Formula  Symmetry  System  Theory  Remark  Result  measured
Ge4RuP4  P1  -2.25% uniaxial strain parallel to [100]  HSE06  -  d_max from P to its first coordination shell 2.383 Å; mean transverse strain ε_trans 0.639 %  -
C6FI2N3O6  C2  -  HSE06+D3  -  calculated E_gap 3.14 eV  -
Al5As2Sb3  R3m  -  vdW-DF-cx  -  cell volume per atom 27.2 Å³/atom  -
B3 MgTe  -  (110)-plane biaxial strain: +0.5%  PBEsol  -  static dielectric constant ε_0 7.9  unstrained MgTe (β, wurtzite, P63mc): static permittivity = 6.1
Sc2S3 (scandium sulfide)  Fddd  at a pressure of 1.5 GPa  r²SCAN  doubtful  CBM effective mass 0.46 m0  -
Sc3RuCoAl3Ga  Pm  Pm atomic arrangement with 67% mixed pairs  r²SCAN  -  E_form -0.59 eV/atom  -
In4GaAs4P  R3m  -  WC  doubtful: it includes the strain energy of another functional's geometry  E_form -0.20 eV/atom  -
HBr phase III  Cmc21  +1.2% biaxial strain in the (001) plane  r²SCAN+D3(BJ)  doubtful  cell volume per atom 22.3 Å³/atom  unstrained HBr (Cmc21): volume = 23.36 Å³/atom (diffraction)
Mn-Fe compound MnFe7  Fm-3m  -  PBEsol  doubtful  incompressibility 233 GPa  -
LiAgHgTaTe4  P222  -  GAM  doubtful: it includes the strain energy of another functional's geometry  E_form -0.08 eV/atom  -
Cu2InAlO4 (copper indium aluminum oxide)  P2/m  -  PBEsol+U  -  CBM effective mass 0.48 m0  -
hexagonal SrNiO3  P6_3/mmc  -  evGW@r²SCAN  -  calculated E_gap 4.01 eV  -
AlGaP2Te4Se4  P1  -  HISS  -  calculated E_gap 1.73 eV  -
Mo-Cr-Zn compound MoCr4Zn  F-43m  -  HSE06  -  E_form 0.86 eV/atom  -
NbW2S3Te3  Cm  -  mBEEF  -  density of states within about 0.2 eV of the Fermi energy 0.386 states/eV per atom  -
CClN  Pmmn  -  HSE06+D3  -  calculated smallest direct gap 7.436 eV  -